[HSE06 hybrid DFT] NbPt6Sn (P4/mmm, no. 123): C33 = 328.9 GPa, C44 = 71.33 GPa, ν_VRH = 0.349, polycrystalline longitudinal elastic wave velocity vl = 4.384 km/s, transverse elastic wave velocity in the polycrystal = 2.108 km/s, θD from elastic constants = 280.8 K
[MACE-MPA-0 (machine-learned potential)] ScPt5Sb (P4/mmm): bulk modulus = 176 GPa
[MN15] anticotunnite Li2O, +3% (100) biaxial strain, out-of-plane dimension fixed: theoretical bandgap energy = 8.58 eV [experimental value: unstrained Li2O (Fm-3m): optical gap = 6.6 eV (optical absorption)]
[WC] ScHf4Fe5 (P4/mmm, no. 123): volume = 15.0 A^3/atom
[LDA+U] KLiMnO2 (C2/m, no. 12), AFM stacking of FM (010) layers (remark: doubtful: it includes the strain energy of another functional's geometry): energy referenced to the solution from a ferromagnetic initial guess = -0.78 meV per Mn atom
[DFT (PBEsol)] In3Ga3PAs5 (R3, no. 146), +1% [0001] uniaxial strain: strain energy per atom = 0.885 meV/atom, tension-positive uniaxial stress = 1.191 GPa
[WC] Mn2CoSn3 (Cmmm, no. 65): theoretical bandgap energy = 0.00 eV
[PBEsol+D3] Ga3AlNAs3 (Pmm2, no. 25): DOS within ~0.2 eV of EF = 0.032 states/eV per atom
[MACE-MPA-0+D3(BJ) (machine-learned potential)] La2AgAs2O (C2/m), -0.8% uniaxial strain along [001]: strain energy per atom = 0.274 meV/atom, tension-positive uniaxial stress = -0.498 GPa
[DFT-LDA] SnPbSi4CGe5 (R3), +2.4% biaxial strain in the (0001) plane: theoretical bandgap energy = 0.00 eV
[r2SCAN+rVV10] CSe2 (P42/mnm): theoretical bandgap energy = 2.58 eV
[r2SCAN+D3(BJ)] PtZr2Se3Te2S (Cm, no. 8): density ρ = 6.232 g cm⁻³, mean nearest-neighbour distance = 2.594 angstrom, length of lattice vector a = 14.50 angstrom, b lattice parameter = 3.795 angstrom, length of lattice vector c = 9.327 angstrom, cell angle beta (conventional cell) = 110.6 °
[r2SCAN meta-GGA] CsAgZnSe2 (Cmme, no. 67), at the lattice parameters of CsAuZnSe2: mean nearest-neighbour distance = 2.723 angstrom, mean Ag-site bond distance (CN = 2) = 2.477 angstrom
[r2SCAN meta-GGA] Zr4Fe7Ge6 (Im-3m, no. 229), +4.5% (001) biaxial strain, out-of-plane dimension fixed: net spin moment = 1.06 μB per atom
[r2SCAN meta-GGA] Co2MnPd (P4/nmm, no. 129) (remark: doubtful): frequency of the lowest Γ-point optical mode (negative values denote imaginary frequencies) = 88.26 cm⁻¹
[DFT (PBEsol)] YMnFeSi2 (F222, no. 22), under 6 GPa: DOS within ~0.4 eV of EF = 0.740 states/eV per atom, DOS spin polarization near EF = -34.48 %, highest spin moment of any atom = 1.742 μB
[DFT-LDA] In2GaBP4 (Aem2) (remark: doubtful: it includes the strain energy of another functional's geometry): E − E(Pmm2 ordering) = -30.07 meV/atom
[PET-OMat-S (machine-learned potential)] Sc3Ni4Zn2 (C2/m, no. 12): formation energy = -0.42 eV per atom
[HSE06 hybrid DFT] WRuNi2 (I4/mmm, no. 139): DOS within ~0.2 eV of EF = 0.709 states/eV per atom, mean carrier speed at the Fermi energy = 3.577 10⁵ m/s
[DFT-LDA] rocksalt TaC, +0.8% [110] uniaxial strain: theoretical bandgap energy = 0.00 eV
[DFT (PBEsol)] TaNbWMo (P-43m, no. 215): bulk modulus = 247 GPa
[PBEsol+SOC] USb (Fm-3m, no. 225): net spin moment = 1.07 μB per atom
[r2SCAN+SOC] AuIn (Pnma, no. 62), +1.2% [100] uniaxial strain: volume = 21.1 A^3/atom
[DFT-LDA] Ti5Ga2C3 (R-3m, no. 166): DOS within ~0.2 eV of EF = 0.325 states/eV per atom
[PBEsol+DMFT] Na6CuS4 (P63mc): long-time d-shell moment in the paramagnet (maximum over sites) = 0.165 μB, instantaneous d-shell moment (maximum over sites) = 0.508 μB, ratio of the quasiparticle effective mass to the band mass = 1.126
[r2SCAN meta-GGA] ordered Sn0.2Ge0.4Si0.4 (Imm2, no. 44): volume = 23.9 A^3/atom
[PET-OMat-S (machine-learned potential)] Pb3In2Zn2P4 (P-3m1, no. 164): arithmetic mean of the Voigt and Reuss shear moduli = 21.23 GPa, aggregate Young's modulus Y (VRH) = 55.69 GPa, C11 = 88.22 GPa, C12 = 30.41 GPa, C13 = 33.47 GPa, C33 = 73.19 GPa
[rVV10] Np2S5 (P42/nmc) (remark: doubtful: the k-mesh, or the interpolation on it, may be too coarse): net spin moment = 0.86 μB per atom
[DFT (PBEsol)] Ni7Pb (Fm-3m): volume = 11.8 A^3/atom
[HISS] ZrCoNi (Cmcm, no. 63): frequency of the lowest Γ-point optical mode (negative values denote imaginary frequencies) = 112.6 cm⁻¹
[rVV10] C12H32N2O9 (C2, no. 5): length of lattice vector a = 10.13 angstrom, b lattice parameter = 7.316 angstrom, density ρ = 1.332 g cm⁻³, mean nearest-neighbour distance = 1.091 angstrom, cell angle beta (conventional cell) = 93.11 ° [experimental value: a = 10.073, b = 7.394, c = 12.194 Å (120 K, X-ray diffraction, on the paper's own axes)]
[DFT (PBEsol)] Sn6SSeTe4 (Cm): formation energy = -0.33 eV per atom